Calculated properties

When Lu2Se3 (lutetium sesquiselenide) (R-3c) is calculated with DFT (r2SCAN) (remark: without LO-TO splitting), the ω_max(Γ) is 204 cm-1. When ZnHf4InC2 (P-6m2) (on the lattice of MgHf4InC2) is calculated with r2SCAN+D3(BJ)-ATM, the electronic density of states near the Fermi level (within about 0.2 eV) is 0.408 states/eV per atom. We ran MACE-MPA-0 (machine-learned potential) on WV4C5 (P-6m2) and found that its compression modulus is 350 GPa. When SrGdO4 (Cm) is calculated with LDA+U (remark: doubtful: the cells may be in different spin or electronic states, so their differences needn't come from the stated change), the electronic density of states near the Fermi level (within about 0.2 eV) is 0.547 states/eV per atom. We ran WC on BaSrZn3O5 (Amm2) (remark: doubtful: it includes the strain energy of another functional's geometry) and found that its formation enthalpy is -1.78 eV/atom. We ran DFT (r2SCAN) on MgZn2SeTe2 (P3m1) and found that its hole effective mass (harmonic mean over directions) is 0.290 m₀. When BaCa5HfO8 (Immm) is calculated with hybrid DFT (HSE06), the formation enthalpy is -3.04 eV/atom. We ran DFT (LDA) on RbCdTlCl6 (P312) (remark: doubtful: it relaxed to a cell whose proportions differ from the given one's by over 8%; without LO-TO splitting) and found that its ω_max(Γ) is 252 cm-1. We ran DFT (LDA) on Hf3Mg2 (R-3m) and found that its electronic density of states near the Fermi level (within about 0.2 eV) is 1.286 states/eV per atom. When AgNiGaAl (P4mm) is calculated with DFT (r2SCAN), the formation enthalpy is -0.23 eV/atom. When In4Al2AsSb5 (P3m1) is calculated with SCAN, the cell volume per atom is 31.8 A^3/atom. We ran HSE12 on BaCaZr2O6 (Imm2) and found that its theoretical lowest direct bandgap is 5.807 eV. When Cd4S3Te (Cm) (-1% uniaxial strain along [100]) is calculated with PET-OMAD-S (machine-learned potential), the softest optical mode frequency at q = 0 (negative if unstable) is 25.41 cm-1. We ran SOGGA11 on Ga2AlPAs2 (Cm) and found that its theoretical electronic band gap is 0.93 eV. When BaS3 (C2/m) is calculated with DFT-PBEsol, the cell volume per atom is 23.9 A^3/atom. When BaS3 (P21212) is measured, the volume is 24.16 Å³/atom (diffraction). When Hf2IrPtCu2Al2 (P-4m2) is calculated with DFT-PBEsol, the formation enthalpy is -0.69 eV/atom. When MnCoZn4 (P4/mmm) (-2% uniaxial strain along [100]) is calculated with DFT-PBEsol, the c-axis length is 10.19 angstrom, the theoretical density is 8.294 g/cm3, the mean nearest-neighbor separation is 2.511 angstrom, the shortest Mn–X distance (X in the first shell) is 2.572 angstrom, the largest Mn–ligand distance in the first coordination shell is 2.734 angstrom and the average Poisson strain is 0.903 %. We ran DFT-PBEsol on Hf2CN (Pmma) (on the lattice of Nb2CN) and found that its electronic density of states near the Fermi level (within about 0.2 eV) is 0.274 states/eV per atom. We ran DFT-PBEsol on Li4H2O2BrCl (Pm) and found that its compression modulus is 35 GPa. We ran hybrid DFT (HSE06) on RbFeS2 (C2/c) and found that its ⟨d_NN⟩ (S site, 2-fold coordination) is 2.256 angstrom. When MgTiZn (P4/nmm) is calculated with DFT-PBEsol, the compression modulus is 70 GPa. We ran DFT (r2SCAN) on Al2PAs (Pmc2_1) (uniaxial [100] strain of +1%) and found that its unit-cell edge length a is 3.973 angstrom, its unit cell dimension b is 6.787 angstrom, its c-axis length is 6.453 angstrom, its theoretical density is 3.051 g/cm3, its mean nearest-neighbor separation is 2.395 angstrom and its shortest P–X distance (X in the first shell) is 2.371 angstrom. When C2HgN2 (I-42d) (external pressure of 2 GPa) is calculated with DFT (LDA), the cell volume per atom is 16.9 A^3/atom. When C2HgN2 (I-42d) at ambient pressure is measured, the volume is 20.64 Å³/atom (diffraction). We ran DFT-PBEsol on WMoIrPt (Pmmm) and found that its compression modulus is 336 GPa.